With LDA, we obtain for CdAl2S4 in I-4, no. 82 an a-axis length of 5.448 Å, a lattice parameter c of 10.09 Å, a theoretical density of 3.266 g/cc and a ⟨d_NN⟩ of 2.286 Å. In the lab, CdAl2S4 (I-4) shows a = 5.564, c = 10.32 Å (thiogallate) and a density of 3.06 g/cm³ (thiogallate).
Calculations on PbGa9 in C2, no. 5 (on the lattice of PbSi9) with GGA-PBEsol yield an electronic DOS g(E_F) of 0.370 states/eV per atom.
Calculations on WMo in Cmmm, no. 65 (+1.5% uniaxial strain along [001]) with MACE-MPA-0 (machine-learned potential) yield an E(ε) − E(0) of 3.613 meV/atom and a stress along the uniaxial loading direction (positive for tension) of 4.836 GPa.
With PBE+D3(BJ), we obtain for P in Cmce (+1% biaxial strain in the (010) plane) (remark: without LO-TO splitting) a highest Γ-point phonon frequency of 454 cm^-1. Experimentally, unstrained P (orthorhombic A17 black phosphorus, Cmce) has a highest zone-centre phonon of 467 cm⁻¹ (Raman).